Simulation summary

Compound	Space group	Functional	Remark	Result	experimental value
calcite-type FeBO3	R-3c	r2SCAN0	-	lattice parameter a 4.599 angstrom; c lattice constant 14.431 angstrom	a = 4.626, c = 14.496 Å (calcite structure)
Dy-211 (BaDy2CuO5)	-	r2SCAN+D3	-	lattice parameter a 12.108 angstrom; b 5.637 angstrom; c lattice constant 7.102 angstrom	a = 12.248, b = 5.66, c = 7.173 Å (diffraction, on the paper's own axes)
brannerite-type MgV2O6	-	HSE06	it relaxed far from the starting structure	lattice parameter a 9.939 angstrom; b 3.499 angstrom; c lattice constant 6.932 angstrom; lattice angle β 98.66 deg	a = 9.279, b = 3.502, c = 6.731 Å (powder, X-ray diffraction, on the paper's own axes)
CoF2	P42/mnm	r2SCAN	-	lattice parameter a 4.663 angstrom; c lattice constant 3.185 angstrom	a = 4.69, c = 3.19 Å (rutile)